Within LAK, trigonal Sr3MgFe2O9 (P-3m1) ((0001) biaxial strain, ε = -4.5%) is found to have a hole conductivity effective mass (directional harmonic mean) of 1.213 m_0 and a largest local magnetic moment (spin contribution) of 2.545 μB.
Within r2SCAN, tetragonal Cs2K3AuO2Te (P-4m2) (remark: doubtful) is found to have a hole conductivity effective mass (directional harmonic mean) of 1.852 m_0.
α-MnSO4 (shear strain of +3% between the [010] and [100] directions) was studied in r2SCAN, where its hole conductivity effective mass (directional harmonic mean) equals 1.297 m_0, its largest local magnetic moment (spin contribution) equals 4.599 μB, its elastic strain energy equals 1.035 meV per atom and its shearing stress (τ) equals 0.926 GPa. Experimentally, unstrained MnSO4 (Cmcm) has an ordered moment of 4.8 μB (for Mn, 4.2 K, neutron powder diffraction).
Within PBEsol, cubic Ca3GeO5 (P-43m) is found to have a hole conductivity effective mass (directional harmonic mean) of 2.021 m_0, a Hill-averaged shear modulus GH of 31.59 GPa, a polycrystalline Young's modulus (Hill) of 85.99 GPa, an elastic stiffness c11 of 126.7 GPa and an elastic stiffness c12 of 91.15 GPa.
Within rVV10, rhombohedral VS2H (R3m) (uniaxial strain ε = +1% along [1-100]) is found to have a hole conductivity effective mass (directional harmonic mean) of 2.740 m_0, an elastic strain energy of 0.744 meV per atom and a uniaxial stress (tension positive) of 1.743 GPa.
trigonal SrPb2Te3 (P-3m1) was studied in LDA, where its hole conductivity effective mass (directional harmonic mean) equals 0.251 m_0.
Within r2SCAN, rhombohedral Ga6AlP6Sb (R3m) (remark: doubtful: the gap is so narrow that the bands may be inverted) is found to have a hole conductivity effective mass (directional harmonic mean) of 0.221 m_0.
Within r2SCAN+rVV10, V2OH2F2 (C2/c) (remark: doubtful) is found to have a hole conductivity effective mass (directional harmonic mean) of 3.718 m_0.
Within r2SCAN, tetragonal Sn2TiO4 (P42/mbc) ((001) biaxial strain, ε = +1.5%) is found to have a hole conductivity effective mass (directional harmonic mean) of 0.931 m_0, an elastic strain energy of 2.759 meV per atom and an average in-plane stress (tensile positive) of 2.168 GPa.
C20H8N2S4 (P21) (at 1.5 GPa) was studied in HSE06+D3(BJ) (remark: doubtful), where its hole conductivity effective mass (directional harmonic mean) equals 1.604 m_0.
Within PBEsol, MgCdZnHgTe4 (Pmm2) (+2% uniaxial strain along [010]) is found to have a hole conductivity effective mass (directional harmonic mean) of 0.166 m_0, an elastic strain energy of 1.637 meV per atom and a uniaxial stress (tension positive) of 0.845 GPa.
Within PBEsol, monoclinic SnGeSi4 (Cm) (remark: doubtful: the gap is so narrow that the bands may be inverted) is found to have a hole conductivity effective mass (directional harmonic mean) of 0.159 m_0.